Calculated properties

| crystal | symmetry | case | method | result | expt. |
|---|---|---|---|---|---|
| Zn2Hg2SSe3 | P3m1, #156 | - | PET-MAD-S 1.6 (machine-learned potential) | shear modulus (VRH average) 19.78 GPa; Hill-averaged Young's modulus 52.95 GPa; elastic stiffness c11 78.24 GPa; elastic stiffness c12 42.04 GPa; elastic stiffness c13 36.66 GPa; elastic stiffness c33 107.2 GPa | - |
| Sc4GaC2Pb | P-6m2, #187 | - | HSE | mean density of states in a window of roughly ±0.2 eV centred on EF 0.150 states/eV per atom; shear modulus (VRH average) 67.68 GPa; Hill-averaged Young's modulus 164.4 GPa; elastic stiffness c11 202.1 GPa; elastic stiffness c12 66.04 GPa; elastic stiffness c13 29.54 GPa | - |
| strontium titanate (SrTiO3) | Imma, #74 | - | GGA-PBEsol | V/N 11.8 Å3/atom | SrTiO3 (Pm-3m): volume = 11.85 Å³/atom (diffraction) |
| Ru5Ir | Cmmm, #65 | - | r²SCAN | mean density of states in a window of roughly ±0.2 eV centred on EF 0.939 states/eV per atom | - |
| Ti2VSSe5 | P3m1, #156 | - | PBEsol+DMFT | maximum long-time d-shell magnetic moment in the paramagnetic phase 0.995 Bohr magnetons; max. d-shell μ_inst 2.017 Bohr magnetons; QP mass enhancement 1.861 | - |
| Nb5MoCo4 | P4/mmm | - | r2SCAN+rVV10 | calculated energy band gap 0.00 eV | - |
| ordered Cs1.5Rb1.5Bi | P3m1, #156 | ε_biax = +1.6% in the (0001) plane | GGA-PBEsol | V/N 54.1 Å3/atom | - |
| ZnTaNi2 | P4/mmm | - | GGA-PBEsol | lowest zone-center optical phonon frequency (negative if imaginary) 130.2 cm-1 | - |